Task: estimate the SevenNet-0 (machine-learned potential) result for Sr₂SnNbO₆ (space group P4/mmm).
Answer: formation energy -2.50 eV/atom

Task: estimate the DFT-HSE06 result for Ge2ZrTiO6 (space group R3m) (+2.4% uniaxial strain along [0001]).
Answer: theoretical energy gap 3.53 eV

Q: What does DFT-PBE give for KLaZrTiO₆ (space group P2/m) (remark: without LO-TO splitting)?
A: The highest-frequency Γ mode without LO–TO splitting is 765 cm-1.

Q: What does DFT-PBE give for La₂Au₄AgPb (space group R3̄m)?
A: The average volume per atom is 24.0 Å^3/atom.

Task: estimate the PET-OMat-S (machine-learned potential) result for ordered W₀.₅Mo₀.₅Si₂ (space group C2/m).
Answer: average volume per atom 13.6 Å^3/atom

Q: What does DFT-PBE give for ordered Ta₀.₅Nb₀.₅N (space group Ama2)?
A: The crystallographic density D_x is 11.46 g/cm3, the avg. NN distance r_NN is 2.229 Å, the lattice parameter a is 5.782 Å, the b lattice parameter is 5.912 Å and the c is 10.24 Å.

Task: estimate the DFT-PBEsol result for Co₂Pd (space group Immm) ((001) biaxial strain, ε = +3%).
Answer: theoretical energy gap 0.00 eV

Task: estimate the DFT-PBE result for Ge2Sb2S5 (space group Cm).
Answer: theoretical minimum direct energy gap 0.473 eV

Q: What does PBE+D3(BJ) give for TiReS₃Te (space group P3m1)?
A: The crystallographic density D_x is 6.447 g/cm3, the avg. NN distance r_NN is 2.456 Å, the lattice parameter a is 3.342 Å, the c is 12.19 Å and the average distance from the Ti site to its 6 nearest neighbors is 2.577 Å.

Q: What does DFT-r2SCAN give for TaNbMo₂C₂ (space group P3m1)?
A: The density of states N(E) averaged over approximately E_F ± 0.2 eV is 0.353 states/eV per atom.

Task: estimate the PET-OMAD-S (machine-learned potential) result for MgCdF4 (space group Cmmm) (-3% biaxial strain in the (010) plane).
Answer: lowest optical-branch frequency at the BZ center (negative for an imaginary mode) -89.26 cm-1

Task: estimate the MACE-MPA-0 (machine-learned potential) result for NiBi2SiO6 (space group R3).
Answer: G_VRH 62.36 GPa, VRH Young's modulus 159.7 GPa, elastic tensor component C11 244.8 GPa, elastic tensor component C12 123.7 GPa, elastic tensor component C13 56.15 GPa and elastic tensor component C33 171.6 GPa

Task: estimate the WC result for a nanosheet of GeBi₂S₂Te₂ (uniaxially strained in-plane by +3.2%, normal to a shortest lattice vector) (remark: doubtful).
Answer: valence band maximum below the vacuum level 5.45 eV

Task: estimate the DFT-PBEsol result for Rb₂AuGaH₆ (space group Fm3̄m).
Answer: formation energy -0.07 eV/atom

Task: estimate the DFT-PBEsol result for Zr₄TiC₂N₃ (space group I4/mmm).
Answer: average volume per atom 11.7 Å^3/atom

Task: estimate the DFT-r2SCAN result for Rb₂Ni₄Zn₂O₇ (space group P4₂/mnm).
Answer: magnetization M 0.00 μ_B/atom

Q: What does B3LYP give for ordered W₀.₇₅Mo₀.₂₅S₂ (space group P6̄m2) (uniaxial strain ∥ [0001]: -1.2%)?
A: The theoretical energy gap is 1.75 eV.
As measured, W0.75Mo0.25S2 (alloy, P63/mmc) has a band gap of 2.27 eV (1 layer, 300 K, scanning tunnelling spectroscopy).

Q: What does DFT-r2SCAN give for Co (space group Fm-3m)?
A: The magnetization M is 1.85 μ_B/atom.
In the lab, it shows a saturation moment per atom of 1.7 μB (fcc, approximate value).

Q: What does LAK give for TlGaBi2 (space group P4/mmm) (+0.8% uniaxial strain along [100])?
A: The average volume per atom is 33.4 Å^3/atom.

Q: What does DFT-PBE give for ordered AuCl₀.₅Br₀.₅ (space group P4/mmm) (remark: doubtful)?
A: The density of states N(E) averaged over approximately E_F ± 0.2 eV is 0.223 states/eV per atom.

Q: What does DFT-r2SCAN give for MgCdZn₂O₄ (space group P3m1) (P3m1 configuration, 30% heteroatomic pairs) (remark: doubtful: it includes the strain energy of another functional's geometry)?
A: The formation energy is -1.81 eV/atom.

Q: What does rigid-ion Morse (force field) give for MnCoSn₂O₆ (space group R3) ((0001) biaxial strain, ε = -2.4%)?
A: The strain energy per atom is 12.18 meV/atom and the direction-averaged in-plane stress σ_ip (positive for tension) is -7.176 GPa.

Q: What does PBE0@PBE give for AgNbN2 (space group R-3m)?
A: The theoretical energy gap is 2.64 eV.

Task: estimate the DFT-PBEsol result for Pd3Cu (space group Cmmm).
Answer: density of states N(E) averaged over approximately E_F ± 0.2 eV 1.117 states/eV per atom and average v_F 3.333 10⁵ m/s

Task: estimate the Stillinger-Weber (force field) result for CdHgSSe (space group R3m) (at 4 GPa).
Answer: lowest optical-branch frequency at the BZ center (negative for an imaginary mode) 68.99 cm-1

Task: estimate the vdW-DF-cx result for Li₅SbO₅ (space group C2/m).
Answer: theoretical minimum direct energy gap 2.681 eV

Q: What does DFT-PBE give for Fe3Co2Ni (space group Cmmm) (+2% biaxial strain in the (001) plane)?
A: The magnetization M is 2.08 μ_B/atom.

Q: What does SevenNet-l3i5 (machine-learned potential) give for Y₂GeSiO₇ (space group Cm)?
A: The lowest optical-branch frequency at the BZ center (negative for an imaginary mode) is 91.53 cm-1.

Q: What does DFT (LDA) give for silicon(IV) bromide (SiBr₄) (space group P2₁/c)?
A: The harmonic average of the effective mass of holes over crystal directions is 2.475 m_0.

Task: estimate the SCAN result for Mn₂SiTeO₇ (space group Cm).
Answer: magnetization M 0.73 μ_B/atom

Task: estimate the vdW-DF-cx result for MoCr₆Co (space group P6̄m2) (cell parameters taken from MoRe₆Co) (remark: doubtful).
Answer: density of states N(E) averaged over approximately E_F ± 0.2 eV 1.893 states/eV per atom

Q: What does PET-OMat-S (machine-learned potential) give for rutile hafnium dioxide (space group P4₂/mnm) (+3% biaxial strain in (001), no Poisson relaxation) (remark: without LO-TO splitting)?
A: The highest-frequency Γ mode without LO–TO splitting is 704 cm-1.
In the lab, unstrained HfO2 (monoclinic, P21/c) shows a highest zone-centre phonon of 774 cm⁻¹ (highest Raman-active mode, Raman spectroscopy).